Calculated properties

| formula | space group | case | functional | result | observed |
|---|---|---|---|---|---|
| rocksalt SnAs | Fm-3m | - | optB88-vdW | volume 25.5 Å³/atom | - |
| B3 AlSb | - | under uniaxial strain of +0.75% in the [111] direction | GGA-PBEsol | theoretical smallest direct gap 1.395 eV | unstrained AlSb (zincblende, F-43m): smallest direct gap = 2.2 eV (300 K) |
| B2 HfRu | Pm-3m | - | DFT-LDA | density of states within about 0.2 eV of the Fermi level 0.231 states/eV per atom; mean Fermi velocity 6.940 10⁵ m/s; shear modulus (Hill average) 108.1 GPa; Young's modulus (Hill average) 281.2 GPa; elastic constant C11 428.3 GPa; elastic constant C12 137.7 GPa | - |
| InGaN2 | P-4m2 | - | GGA-PBEsol | volume 13.3 Å³/atom | - |
| KLaO2 | R-3m | - | PET-OMat-S (machine-learned potential) | mean lattice thermal conductivity at 300 K 4.098 W/(m K); lattice thermal conductivity across the c axis at 300 K 5.052 W/(m K); lattice thermal conductivity along the c axis at 300 K 2.192 W/(m K); mean lattice thermal conductivity at 300 K with a single isotope of each element 4.111 W/(m K) | - |
| GePbC2 | P-4m2 | - | DFT-LDA | lowest optical phonon at the zone centre (negative if imaginary) 153.8 cm⁻¹ | - |
| layered LiCoO2 | - | - | GGA-PBEsol | lowest optical phonon at the zone centre (negative if imaginary) 246.1 cm⁻¹; mean lattice thermal conductivity at 300 K 29.26 W/(m K); lattice thermal conductivity across the c axis at 300 K 39.83 W/(m K); lattice thermal conductivity along the c axis at 300 K 8.121 W/(m K); mean lattice thermal conductivity at 300 K with a single isotope of each element 29.74 W/(m K) | thermal conductivity = 4 W/(m K) (polycrystal, 280 K, steady-state) |
| La4AsP3 | Pm-3m | - | GGA-PBEsol | theoretical band gap 0.00 eV | - |